Compound & Symmetry & Case & Theory & Calculated direct band gap [eV] & experiment \\
\hline
ordered HfS$_{0.5}$Se$_{1.5}$ & C2/m & ultrathin sheet, 3-layer & HSE06@PBE & 1.338 & bulk HfS0.5Se1.5 (alloy, P-3m1): band gap = 1.35 eV (300 K, optical absorption edge) \\